{"compound": "ZnCaSrP2", "space_group": "Cmc2_1, no. 36", "method": "r²SCAN", "atomic volume [Å^3/atom]": 23.4}
{"compound": "Ga2NiRu2", "space_group": "I4mm, no. 107", "method": "r²SCAN", "atomic volume [Å^3/atom]": 13.0}
{"compound": "plutonium(III) oxysulfide", "space_group": "P-3m1, no. 164", "expt.": "volume = 18.13 Å³/atom (diffraction)", "method": "GGA-PBEsol", "atomic volume [Å^3/atom]": 16.5}
{"compound": "HfSeTe", "space_group": "I2_12_12_1, no. 24", "method": "r²SCAN", "atomic volume [Å^3/atom]": 37.5}